Simulation summary

Calculations on Zn4BeSe3Te2 [No. 44] with PET-OMat-S (machine-learned potential) yield a volume of 24.6 Å3/atom.
Calculations on HgAg2SiSeTe3 [No. 8] with SG4 yield a volume of 28.7 Å3/atom.
With PBEsol+D3, we obtain for Mg3HgSe3Te [No. 156] a volume of 27.6 Å3/atom.
Calculations on Ag2Pd5Ni [No. 10] with PBEsol yield a volume of 14.6 Å3/atom.
With HSE06, we obtain for Ga2Zn2O5 [No. 160] (under biaxial strain of -1.5% in the (10-10) plane) a volume of 10.8 Å3/atom.
Calculations on Hf2ZrO [No. 65] with r2SCAN yield a volume of 17.3 Å3/atom.
With CAM-B3LYP, we obtain for stannic oxide [No. 61] a volume of 11.3 Å3/atom. In the lab, SnO2 (P42/mnm) shows a volume of 11.92 Å³/atom (diffraction).
With PET-OMAD-S (machine-learned potential), we obtain for Al2In2As3Sb [No. 38] a volume of 26.9 Å3/atom.
With HSE06, we obtain for MgZrRu4 [F-43m] a volume of 15.7 Å3/atom.
Calculations on B7P2Bi3Sb2 [No. 160] with SevenNet-l3i5 (machine-learned potential) yield a volume of 17.4 Å3/atom.
With HSEsol, we obtain for AuPdCa2P2 [No. 38] a volume of 19.9 Å3/atom.
Calculations on ReZrSe3Te [No. 156] (at a pressure of 4 GPa) with r²SCAN+rVV10 yield a volume of 22.3 Å3/atom.
Calculations on Al2Ga3AsSb4 [No. 160] with PET-OMAD-S (machine-learned potential) yield a volume of 27.6 Å3/atom.
With r2SCAN, we obtain for Ni4Nb4Si3Ge [No. 107] a volume of 13.7 Å3/atom.
Calculations on Ga4P3Bi [No. 215] with PBEsol yield a volume of 22.6 Å3/atom.
Calculations on Al5Hf [No. 65] with HSE06 yield a volume of 16.9 Å3/atom.
Calculations on cubic diamond (carbon) ([110] axis strained uniaxially by -0.5%) with AM05 yield a volume of 5.6 Å3/atom. Experiment gives unstrained C (Fd-3m) a volume of 5.67 Å³/atom (293 K, diffraction).
With AM05, we obtain for silicon dioxide [No. 182] ([0001] axis strained uniaxially by +1.6%) a volume of 15.3 Å3/atom. When unstrained SiO2 (P3121) is measured, the volume is 12.58 Å³/atom (diffraction).
Calculations on ZnCd2Se3 [P3m1] (-2% uniaxial strain along [0001]) with PBEsol yield a volume of 25.9 Å3/atom.
Calculations on iron monosilicide [No. 191] with TM yield a volume of 12.7 Å3/atom.
With r²SCAN+D3(BJ), we obtain for copper(II) metasilicate [No. 51] (under biaxial strain of +1% in the (001) plane) (remark: not the ground state) a volume of 11.3 Å3/atom. Experimentally, unstrained CuSiO3 (R-3) has a volume of 15.50 Å³/atom (diffraction).
With PBEsol, we obtain for SnAgCa2 [No. 123] a volume of 25.5 Å3/atom.
With PBEsol, we obtain for Ba2Sb [I4/mmm] (-0.5% uniaxial strain along [110]) a volume of 40.8 Å3/atom.
Calculations on GaCa2AgSe4 [No. 121] with PET-OMat-S+D3(BJ) (machine-learned potential) yield a volume of 29.4 Å3/atom.